Simulation summary

PET-MAD-S 1.6 (machine-learned potential) run on hexagonal SnZr2 (P63/mmc, #194) finished: shear modulus (Hill average) = 52.32 GPa, Young's modulus (Hill average) = 134.7 GPa, energy relative to the I4/mcm structure = -50.97 meV/atom, Poisson's ratio (Hill average) = 0.288, longitudinal speed of sound in a polycrystal = 4.819 km/s, transverse speed of sound in a polycrystal = 2.631 km/s
SevenNet-0 (machine-learned potential) run on rhombohedral BiAlCd2O6 (R3, #146) finished: shear modulus (Hill average) = 55.90 GPa, Young's modulus (Hill average) = 145.9 GPa, elastic constant C11 = 250.8 GPa, elastic constant C12 = 124.6 GPa, elastic constant C13 = 79.77 GPa, elastic constant C33 = 134.7 GPa
PET-MAD-S 1.6 (machine-learned potential) run on tetragonal ScYSe (P4/nmm, #129) finished: shear modulus (Hill average) = 35.26 GPa, Young's modulus (Hill average) = 90.58 GPa, elastic constant C11 = 101.2 GPa, elastic constant C12 = 82.48 GPa, elastic constant C13 = 34.67 GPa, elastic constant C33 = 126.2 GPa
MACE-MPA-0 (machine-learned potential) run on monoclinic Cr2Ta2Ti2C3 (C2/m, #12) finished: shear modulus (Hill average) = 80.28 GPa, Young's modulus (Hill average) = 210.9 GPa, Poisson's ratio (Hill average) = 0.314, longitudinal speed of sound in a polycrystal = 5.724 km/s, transverse speed of sound in a polycrystal = 2.982 km/s, elastic Debye temperature = 431.4 K
MACE-MPA-0 (machine-learned potential) run on trigonal Ta2MgBa3S9 (P-3m1, #164) finished: shear modulus (Hill average) = 29.73 GPa, Young's modulus (Hill average) = 75.88 GPa, elastic constant C11 = 102.1 GPa, elastic constant C12 = 38.03 GPa, elastic constant C13 = 34.39 GPa, elastic constant C33 = 92.04 GPa
r2SCAN+D3(BJ) run on orthorhombic HgTe (Pnma, #62) finished: shear modulus (Hill average) = 9.01 GPa, Young's modulus (Hill average) = 23.60 GPa, Poisson's ratio (Hill average) = 0.310, longitudinal speed of sound in a polycrystal = 2.002 km/s, transverse speed of sound in a polycrystal = 1.050 km/s; vs lab value: HgTe (F-43m): shear modulus = 14.6 GPa (290 K, Hill average from single-crystal stiffnesses), Young's modulus = 39.4 GPa (290 K, Hill average from single-crystal stiffnesses), Poisson's ratio = 0.35 (290 K, Hill average from single-crystal stiffnesses), longitudinal speed of sound = 2.76 km/s (298 K)
GGA-PBEsol run on cubic AlRh (P213, #198) finished: shear modulus (Hill average) = 88.75 GPa, Young's modulus (Hill average) = 231.2 GPa, elastic constant C11 = 309.5 GPa, elastic constant C12 = 137.6 GPa, elastic constant C44 = 90.67 GPa, Poisson's ratio (Hill average) = 0.302
PET-OMat-S (machine-learned potential) run on monoclinic Al4GaInSb2As4 (C2/m, #12) finished: shear modulus (Hill average) = 24.73 GPa, Young's modulus (Hill average) = 65.13 GPa, Poisson's ratio (Hill average) = 0.317, longitudinal speed of sound in a polycrystal = 4.162 km/s, transverse speed of sound in a polycrystal = 2.154 km/s, elastic Debye temperature = 257.4 K
PET-OMat-S (machine-learned potential) run on orthorhombic SnHgCu2SSe3 (Aem2, #39) finished: shear modulus (Hill average) = 18.28 GPa, Young's modulus (Hill average) = 49.10 GPa, highest zone-centre vibration of the computed cell = 297.1 cm⁻¹, energy relative to the Cm order = 26.05 meV/atom, Poisson's ratio (Hill average) = 0.343, longitudinal speed of sound in a polycrystal = 3.573 km/s
PET-MAD-S 1.6 (machine-learned potential) run on Y4Ga5Ge (C2/m) finished: shear modulus (Hill average) = 37.92 GPa, Young's modulus (Hill average) = 95.66 GPa, Poisson's ratio (Hill average) = 0.261, longitudinal speed of sound in a polycrystal = 4.422 km/s, transverse speed of sound in a polycrystal = 2.514 km/s, elastic Debye temperature = 299.2 K
PET-MAD-S 1.6 (machine-learned potential) run on BaGaGeF (P4/nmm) finished: shear modulus (Hill average) = 18.76 GPa, Young's modulus (Hill average) = 49.35 GPa, elastic constant C11 = 83.51 GPa, elastic constant C12 = 32.93 GPa, elastic constant C13 = 31.69 GPa, elastic constant C33 = 52.00 GPa
SevenNet-0 (machine-learned potential) run on La3TiO (Pm-3m) finished: shear modulus (Hill average) = 13.48 GPa, Young's modulus (Hill average) = 37.19 GPa, elastic constant C11 = 67.37 GPa, elastic constant C12 = 43.49 GPa, elastic constant C44 = 14.62 GPa, highest zone-centre vibration of the computed cell = 129.8 cm⁻¹
SevenNet-0 (machine-learned potential) run on Hf6RhSn2 (P-62m) finished: shear modulus (Hill average) = 12.49 GPa, Young's modulus (Hill average) = 36.06 GPa, elastic constant C11 = 126.2 GPa, elastic constant C12 = 113.3 GPa, elastic constant C13 = 100.5 GPa, elastic constant C33 = 107.9 GPa
MACE-MPA-0 (machine-learned potential) run on tetragonal Os2LuGe2 (I4/mmm, #139) finished: shear modulus (Hill average) = 42.20 GPa, Young's modulus (Hill average) = 116.5 GPa, elastic constant C11 = 220.2 GPa, elastic constant C12 = 111.0 GPa, elastic constant C13 = 143.3 GPa, elastic constant C33 = 236.1 GPa
PET-OMat-S (machine-learned potential) run on V2CrSi6 (C222) finished: shear modulus (Hill average) = 136.3 GPa, Young's modulus (Hill average) = 327.2 GPa, Poisson's ratio (Hill average) = 0.200, longitudinal speed of sound in a polycrystal = 8.735 km/s, transverse speed of sound in a polycrystal = 5.348 km/s, elastic Debye temperature = 757.8 K
PET-MAD-S 1.6 (machine-learned potential) run on alpha-quartz GeO2 (P3121) finished: shear modulus (Hill average) = 26.21 GPa, Young's modulus (Hill average) = 64.19 GPa, elastic constant C11 = 58.18 GPa, elastic constant C12 = 22.44 GPa, elastic constant C13 = 23.65 GPa, elastic constant C33 = 106.1 GPa; vs lab value: C11 = 64 GPa (single crystal, Brillouin scattering), C12 = 22 GPa (single crystal, Brillouin scattering), C13 = 32 GPa (single crystal, Brillouin scattering), C33 = 118.8 GPa (single crystal, Brillouin scattering); GeO2 (amorphous, glass): Young's modulus = 43.3 GPa; GeO2 (amorphous, vitreous): shear modulus = 18.9 GPa (77 K)
SevenNet-0 (machine-learned potential) run on rhombohedral Al6AgCo (R3m, #160) finished: shear modulus (Hill average) = 28.26 GPa, Young's modulus (Hill average) = 76.50 GPa, elastic constant C11 = 146.9 GPa, elastic constant C12 = 84.20 GPa, elastic constant C13 = 58.23 GPa, elastic constant C33 = 108.0 GPa
MACE-MPA-0 (machine-learned potential) run on rhombohedral Pb2Fe3 (R-3m, #166) finished: shear modulus (Hill average) = 29.45 GPa, Young's modulus (Hill average) = 76.09 GPa, elastic constant C11 = 92.07 GPa, elastic constant C12 = 44.81 GPa, elastic constant C13 = 39.35 GPa, elastic constant C33 = 120.2 GPa
PET-OMat-S (machine-learned potential) run on monoclinic MgZr4 (C2/m, #12) finished: shear modulus (Hill average) = 24.66 GPa, Young's modulus (Hill average) = 65.88 GPa, Poisson's ratio (Hill average) = 0.336, longitudinal speed of sound in a polycrystal = 4.211 km/s, transverse speed of sound in a polycrystal = 2.094 km/s, elastic Debye temperature = 246.1 K
SevenNet-0 (machine-learned potential) run on orthorhombic Sn2In3AgAu3 (C2221, #20) finished: shear modulus (Hill average) = 6.16 GPa, Young's modulus (Hill average) = 17.80 GPa, Poisson's ratio (Hill average) = 0.445, longitudinal speed of sound in a polycrystal = 2.544 km/s, transverse speed of sound in a polycrystal = 0.802 km/s, elastic Debye temperature = 93.42 K
PET-OMat-S (machine-learned potential) run on trigonal FeNaCs2I6 (P-3m1, #164) finished: shear modulus (Hill average) = 2.45 GPa, Young's modulus (Hill average) = 6.25 GPa, elastic constant C11 = 13.96 GPa, elastic constant C12 = 4.81 GPa, elastic constant C13 = -0.65 GPa, elastic constant C33 = 9.68 GPa
PET-OMAD-S (machine-learned potential) run on monoclinic W2Sr2N5 (C2/m, #12) finished: shear modulus (Hill average) = 52.88 GPa, Young's modulus (Hill average) = 137.5 GPa, Poisson's ratio (Hill average) = 0.300, longitudinal speed of sound in a polycrystal = 5.035 km/s, transverse speed of sound in a polycrystal = 2.692 km/s, elastic Debye temperature = 359.1 K
MACE-MPA-0+D3(BJ) (machine-learned potential) run on rhombohedral ScKC2O6 (R-3, #148) finished: shear modulus (Hill average) = 23.10 GPa, Young's modulus (Hill average) = 59.91 GPa, elastic constant C11 = 131.3 GPa, elastic constant C12 = 33.46 GPa, elastic constant C13 = 36.71 GPa, elastic constant C33 = 41.26 GPa
r²SCAN run on orthorhombic ZnCdSeTe (Pmm2, #25) finished: shear modulus (Hill average) = 19.84 GPa, Young's modulus (Hill average) = 52.65 GPa, Poisson's ratio (Hill average) = 0.327, longitudinal speed of sound in a polycrystal = 3.711 km/s, transverse speed of sound in a polycrystal = 1.882 km/s
MACE-MPA-0 (machine-learned potential) run on rhombohedral CdCePO (R-3m, #166) finished: shear modulus (Hill average) = 30.46 GPa, Young's modulus (Hill average) = 81.33 GPa, elastic constant C11 = 123.2 GPa, elastic constant C12 = 48.85 GPa, elastic constant C13 = 67.43 GPa, elastic constant C33 = 128.6 GPa
MACE-MPA-0 (machine-learned potential) run on orthorhombic CoMnV6 (Amm2, #38) finished: shear modulus (Hill average) = 60.26 GPa, Young's modulus (Hill average) = 164.7 GPa, highest zone-centre vibration of the computed cell = 278.4 cm⁻¹, energy relative to the P4/mmm order = 4.335 meV/atom, Poisson's ratio (Hill average) = 0.367, longitudinal speed of sound in a polycrystal = 6.452 km/s
PET-OMat-S (machine-learned potential) run on Ba5Ga6 (P-6m2), on the lattice of Ba5Al6 finished: shear modulus (Hill average) = 11.50 GPa, Young's modulus (Hill average) = 29.01 GPa, elastic constant C11 = 36.90 GPa, elastic constant C12 = 10.28 GPa, elastic constant C13 = 13.07 GPa, elastic constant C33 = 35.46 GPa
SevenNet-l3i5 (machine-learned potential) run on cubic TiSiO4 (F-43m, #216) finished: shear modulus (Hill average) = 24.25 GPa, Young's modulus (Hill average) = 67.55 GPa, elastic constant C11 = 126.2 GPa, elastic constant C12 = 94.51 GPa, elastic constant C44 = 32.29 GPa, Poisson's ratio (Hill average) = 0.393
MACE-MPA-0 (machine-learned potential) run on tetragonal Ni3V2 (I4/mmm, #139) finished: shear modulus (Hill average) = 71.38 GPa, Young's modulus (Hill average) = 189.5 GPa, elastic constant C11 = 284.6 GPa, elastic constant C12 = 96.60 GPa, elastic constant C13 = 146.1 GPa, elastic constant C33 = 320.5 GPa
MACE-MPA-0 (machine-learned potential) run on cubic FeLuSrBaO6 (F-43m, #216) finished: shear modulus (Hill average) = 62.22 GPa, Young's modulus (Hill average) = 159.4 GPa, elastic constant C11 = 208.2 GPa, elastic constant C12 = 78.05 GPa, elastic constant C44 = 60.39 GPa, Poisson's ratio (Hill average) = 0.281
MACE-MPA-0 (machine-learned potential) run on tetragonal Sn4MgSe5 (I4/m, #87) finished: shear modulus (Hill average) = 17.49 GPa, Young's modulus (Hill average) = 45.82 GPa, elastic constant C11 = 80.00 GPa, elastic constant C12 = 18.64 GPa, elastic constant C13 = 16.29 GPa, elastic constant C33 = 99.84 GPa
PET-OMat-S (machine-learned potential) run on trigonal GaCoSrO6 (P-31m, #162) finished: shear modulus (Hill average) = 18.83 GPa, Young's modulus (Hill average) = 52.61 GPa, highest zone-centre vibration of the computed cell = 608.2 cm⁻¹, energy relative to the P312 order = 15.22 meV/atom, Poisson's ratio (Hill average) = 0.397, longitudinal speed of sound in a polycrystal = 5.062 km/s